DFT results

Formula, Symmetry, Case, Theory, Remark, Result, observed
Na2LiTaS4, P-42m, "+2% uniaxial strain along [100], other dimensions held", r²SCAN, without LO-TO splitting, highest phonon wavenumber at q = 0 (without LO–TO splitting) 442 cm^-1, -
BaAg2Br8, I422, -1% uniaxial strain along [110], PBEsol, -, a 7.587 Å; unit-cell edge length c 11.85 Å; D_calc 4.831 g/cm3; ⟨dNN⟩ 2.575 Å; distance from silver to the closest atom in its first coordination shell 2.507 Å; maximum distance from Ag to its first-shell neighbors 2.514 Å, -
wurtzite-derived Mg2SbN3, Cmc21, -1.6% uniaxial strain along [001], PET-OMat-S (machine-learned potential), -, strain energy 1.603 meV/atom; uniaxial stress (tension positive) -2.261 GPa, -
Hf2GaN, R3m, pressurized to 10 GPa, LDA, -, electronic density of states near the Fermi level (within about 0.2 eV) 0.342 states/eV per atom; average band velocity magnitude at EF 5.058 10⁵ m/s, -
cuprite (copper(I) oxide), -, -, PBEsol, -, calculated min. direct gap 0.550 eV, band gap = 2.1 eV (298 K)
LuTiAl6, P4/mmm, -, HSE06, -, calculated band-gap energy 0.0 eV, -
Rh2Sn3Ge, Fmm2, -, TPSS, -, electronic density of states near the Fermi level (within about 0.2 eV) 0.409 states/eV per atom, -
TaV3Sn4, Amm2, -, PBEsol, -, ΔHf 0.0 eV/atom, -
Sr4Ti3O10, I4/mmm, biaxially strained by -1% in the (001) plane, PBEsol, -, static dielectric constant κ 122, "unstrained Sr4Ti3O10 (Ruddlesden-Popper n=3, I4/mmm): static permittivity = 76.1 (ceramic, 300 K, dielectric measurement)"
Li2InGaO4, I-4, -, PET-OMat-S+D3(BJ) (machine-learned potential), -, mean atomic volume 12 Å3/atom, -
Ti2AlC MAX phase, P63/mmc, -, LDA, -, electronic density of states near the Fermi level (within about 0.2 eV) 0.339 states/eV per atom, -
Au7Ge, Fm-3m, -, r²SCAN+rVV10, -, ΔHf 0.1 eV/atom, -